crystal, symmetry, case, method, remark, result, observed
InAlSe2, P-1, -, PBEsol, -, lattice constant a 6.141 Å; lattice constant b 6.292 Å; lattice constant c 6.854 Å; density 4.814 g/cm³; mean distance to the nearest neighbour 2.562 Å; shortest distance between two atoms 2.404 Å, -
HfSe3, P21/m, -, r2SCAN+D3(BJ), -, lattice constant a 5.397 Å; lattice constant b 3.723 Å; lattice constant c 9.456 Å, "a = 5.379 Å (295 K, powder X-ray diffraction, on the paper's own axes)"
HgZn2SSe2, Pm, -, r²SCAN, -, lattice constant a 7.015 Å; lattice constant b 4.049 Å; lattice constant c 10.02 Å, -
super-Cmcm indium(III) antimonide, -, "vanadium-on-In substitution (site 2 of 2), 1 out of 12", PBEsol, -, lattice constant a 5.986 Å; lattice constant b 6.144 Å; lattice constant c 17.31 Å; mean distance from the doped site to its 8 nearest neighbours 3.052 Å; change in volume per atom -2.624 %, -
Ti7Rh, Immm, -, r²SCAN, -, lattice constant a 3.090 Å; lattice constant b 4.532 Å; lattice constant c 18.87 Å; density 5.506 g/cm³; mean distance to the nearest neighbour 2.706 Å; shortest distance between two atoms 2.590 Å, -
cubic Rb2MnCl6, Fm-3m, "I_Cl defect, 1 out of 24", r²SCAN, -, lattice constant a 9.993 Å; mean distance from the doped site to its nearest neighbour 2.671 Å; change in volume per atom 2.713 %, -
rhombohedral InGa3P2As2, R3m, "Se_P defect (next to 3 Ga and 1 In), 1 out of 8", r²SCAN, -, lattice constant a 4.047 Å; lattice constant c 39.44 Å; mean distance from the doped site to its 4 nearest neighbours 2.639 Å; change in volume per atom 2.140 %, -
monoclinic ScFe6Ga6, C2/m, "Hg_Ga defect (site 2 of 3), 1 out of 12", r²SCAN, -, lattice constant a 9.905 Å; lattice constant b 8.591 Å; lattice constant c 4.977 Å; mean distance from the doped site to its 14 nearest neighbours 2.883 Å; change in volume per atom 1.875 %, -
YRuP, P-62m, -, r²SCAN, -, lattice constant a 6.844 Å; lattice constant c 3.767 Å, -
V4AlC2, Cmcm, "B substituting for C, 1 in 12", r²SCAN, -, lattice constant a 3.041 Å; lattice constant b 9.919 Å; lattice constant c 10.51 Å; mean distance from the doped site to its 6 nearest neighbours 2.100 Å; change in volume per atom 0.518 %, -
W2Si10C11N, P1, -, r²SCAN, -, lattice constant a 6.242 Å; lattice constant b 6.276 Å; lattice constant c 6.977 Å, -
tetragonal PtNi3CuAl3, P4mm, -, r²SCAN, -, lattice constant a 2.885 Å; lattice constant c 11.67 Å, -
wurtzite magnesium telluride, -, "Ca_Mg defect, 1 out of 18", r²SCAN, -, lattice constant a 4.601 Å; lattice constant c 7.478 Å; mean distance from the doped site to its 4 nearest neighbours 3.023 Å; change in volume per atom 1.645 %, -
cubic RuIr3, Pm-3m, "Co_Ir defect, 1 out of 24", r²SCAN, -, lattice constant a 3.820 Å; mean distance from the doped site to its 12 nearest neighbours 2.690 Å; change in volume per atom -0.569 %, -
Ca2ScOsO6, P21/c, "Y substituting for Sc, 1 in 4", HSE06, not the ground state, lattice constant a 5.476 Å; lattice constant b 5.646 Å; lattice constant c 9.544 Å; mean distance from the doped site to its 6 nearest neighbours 2.191 Å; change in volume per atom 1.928 %, -
TaMo3ReS10, -, 2D slab, PBEsol, -, lattice constant a 3.162 Å; lattice constant b 13.72 Å; height between the outermost atoms 3.178 Å, -
rhombohedral Cs4MgAs2, R-3m, -, HSE06, -, lattice constant a 6.394 Å; lattice constant c 29.18 Å; density 3.403 g/cm³; mean distance to the nearest neighbour 3.176 Å; mean distance from As to its nearest neighbour 2.460 Å, -
CoNi3CuAl5, P4mm, -, PBEsol, -, lattice constant a 2.861 Å; lattice constant c 14.48 Å, -
Fe3CoNi3, R3m, -, PBEsol, -, lattice constant a 2.466 Å; lattice constant c 42.83 Å; density 8.894 g/cm³; mean distance to the nearest neighbour 2.463 Å; shortest distance between two atoms 2.459 Å, -
orthorhombic MgCoCrS4, Imma, "Bi_S defect (next to 2 Co, 1 Cr and 1 Mg), 1 out of 16", r²SCAN, -, lattice constant a 7.094 Å; lattice constant b 7.130 Å; lattice constant c 10.07 Å; mean distance from the doped site to its 4 nearest neighbours 2.723 Å; change in volume per atom 2.576 %, -
minium (lead tetroxide), -, "Nb_Pb defect (6-fold site), 1 out of 12", r²SCAN, -, lattice constant a 8.883 Å; lattice constant c 6.648 Å; mean distance from the doped site to its 6 nearest neighbours 2.009 Å; change in volume per atom -0.188 %, -
monoclinic SnSe5, C2/m, -, r2SCAN+D3(BJ), -, lattice constant a 12.57 Å; lattice constant b 3.803 Å; lattice constant c 6.450 Å, -
orthorhombic Sr2MgRh4As3, C222, "Al_As defect (4-fold site), 1 out of 9", r²SCAN, -, lattice constant a 5.910 Å; lattice constant b 5.910 Å; lattice constant c 10.76 Å; mean distance from the doped site to its 4 nearest neighbours 2.548 Å; change in volume per atom 0.360 %, -
Ba5AuAg4, P4/mmm, -, r²SCAN, -, lattice constant a 4.072 Å; lattice constant c 20.24 Å; density 6.509 g/cm³; mean distance to the nearest neighbour 3.506 Å; shortest distance between two atoms 3.465 Å, -
tetragonal MgHfSb, P4/nmm, -, r²SCAN, -, lattice constant a 4.293 Å; lattice constant c 7.394 Å; density 7.909 g/cm³; mean distance to the nearest neighbour 2.936 Å; shortest distance between two atoms 2.891 Å, -
tetragonal Nb4NiAs, P4/mcc, -, r²SCAN, -, lattice constant a 6.228 Å; lattice constant c 5.046 Å; density 8.573 g/cm³; mean distance to the nearest neighbour 2.575 Å; shortest distance between two atoms 2.523 Å, -
tetragonal FeRhAl2, P4/mmm, -, r²SCAN, -, lattice constant a 2.905 Å; lattice constant c 5.838 Å; density 7.167 g/cm³; mean distance to the nearest neighbour 2.495 Å; shortest distance between two atoms 2.468 Å, -
Sr2AuGa4Ge3, P-4m2, -, r²SCAN, -, lattice constant a 4.615 Å; lattice constant c 10.20 Å, -
orthorhombic Li3BiO4, Fmmm, -, r²SCAN, -, lattice constant a 6.109 Å; lattice constant b 6.111 Å; lattice constant c 8.474 Å; density 6.169 g/cm³; mean distance to the nearest neighbour 2.083 Å; mean distance from Li to its 6 nearest neighbours 2.160 Å, -
trigonal TiMoSTe3, P3m1, "vanadium-on-Ti substitution, 1 out of 4", r2SCAN+rVV10, -, lattice constant a 3.522 Å; lattice constant c 13.64 Å; mean distance from the doped site to its 3 nearest neighbours 2.445 Å; change in volume per atom -1.060 %, -
tetragonal YMn2Al5, I4/mmm, -, r²SCAN, -, lattice constant a 4.105 Å; lattice constant c 15.85 Å, -
tetragonal Rb2PdI2Br4, I4/mmm, "Se_Br defect, 1 out of 16", r²SCAN, -, lattice constant a 8.347 Å; lattice constant c 9.003 Å; mean distance from the doped site to its nearest neighbour 2.438 Å; change in volume per atom -0.558 %, -